DFT results

With r²SCAN, we obtain for ZnBaPF(100) (P4/nmm) (4.2 Å film) an electron affinity χ of 2.68 eV. With GGA-PBE, we obtain for GaInNAs(11-20) (P3m1) (7.5 Å film) (remark: doubtful: it includes the strain energy of another functional's geometry) a surface energy per unit area of 0.42 J m⁻². With GGA-PBEsol, we obtain for the (11-20) surface of Al2AsSb (R3m) (8.5 Å film) an ionization potential (IP) of 5.10 eV. With GGA-PBEsol, we obtain for a neutral interstitial oxygen atom (O_i) in MoHfN2 (P-6m2) (36-atom cell, from the pure elements) (remark: doubtful) an energy of formation of -0.44 eV. With DFT-LDA, we obtain for chalcopyrite-type ZnGeP2(110) (9.7 Å film) an ionization potential (IP) of 5.45 eV. Calculations on NbSiC2(11-20) (R3m) (9.6 Å film) with GGA-PBEsol yield an average nearest-neighbor distance of 1.906 Å, a geometric slab thickness excluding atomic radii of 8.126 Å and a minimum nearest-neighbour distance of 1.810 Å. Calculations on TlAgSe(010) (Pnma) (4.7 Å film) with GGA-PBE yield an ionization potential (IP) of 3.88 eV. With SevenNet-l3i5+D3(BJ) (machine-learned potential), we obtain for Bi2Te2S (R3m) a volume per atom of 30.1 Å³/atom. Experiment gives Bi2Te2S (R-3m) a volume of 32.29 Å³/atom (diffraction). With r²SCAN, we obtain for a neutral zirconium vacancy (VZr) in NbZrCN (R3m) (28-atom cell) a mean outward relaxation of the nearest neighbours around the defect of 0.064 Å and a maximum displacement of a host atom from its unrelaxed position of 0.173 Å. With GGA-PBE, we obtain for MoTiN2 (P-6m2) a volume per atom of 9.9 Å³/atom. Calculations on HfSiC2 (P3m1) with r²SCAN yield an a-axis length of 3.320 Å and a length of lattice vector c of 10.96 Å. With PBE0@PBE, we obtain for a 2D form of Bi3SbTe6 (Cm) (1 layer) an electron affinity χ of 3.83 eV. With GGA-PBE, we obtain for ZnMg4O5 (Immm) a ΔE_f of -2.45 eV/atom. With GGA-PBEsol, we obtain for the (11-20) surface of InAlPSb (R3m) (10.7 Å film) an electron affinity χ of 4.32 eV. With SevenNet-0 (machine-learned potential), we obtain for Co6Ru(100) (C2/m) (7.8 Å film) a surface energy per unit area of 2.50 J m⁻². With GGA-PBE, we obtain for sulfur substituting for nitrogen (SN) (next to 5 Nb and 1 Ta) in Nb2TaN3 (Pmn21) (16.7% S) a density of states within about 0.4 eV of the Fermi energy of 0.205 states/eV per atom. With GGA-PBEsol, we obtain for Mo2Hf2CN(100) (Cmmm) (7.0 Å film) a work function φ of 3.78 eV. Calculations on rock-salt CaS(001) (14.1 Å film) with GGA-PBE yield an ionization potential (IP) of 4.87 eV. With r²SCAN, we obtain for B-Ta2O5(001) (5.4 Å film) an average nearest-neighbor distance of 1.829 Å, a geometric slab thickness excluding atomic radii of 5.205 Å and a minimum nearest-neighbour distance of 1.737 Å. With rev-vdW-DF2, we obtain for a 2D form of Ge2PBr (Pmn21) (1 layer) an average nearest-neighbor distance of 2.500 Å, a thickness between the outermost atoms of 8.613 Å, an a-axis length of 3.758 Å and a b of 4.501 Å. With WC, we obtain for Zn substituting for In in InBSb2 (P-4m2) (25% Zn) a density of states within about 0.4 eV of the Fermi energy of 0.222 states/eV per atom. Calculations on a neutral sulfur-on-phosphorus antisite defect (SP) in Au3PS3 (R3c) (28-atom cell, from the pure elements) with PET-OMat-S (machine-learned potential) yield an energy of formation of 1.33 eV. Calculations on GeSi7 (P3m1) with HSE06@PBE yield a calculated width of the largest electronic gap close to E_F of 1.043 eV and a calculated HOMO-LUMO gap of 1.043 eV. With DFT-LDA, we obtain for AlSc3(0001) (P63/mmc) (5.0 Å film) a calculated band gap of 0.00 eV.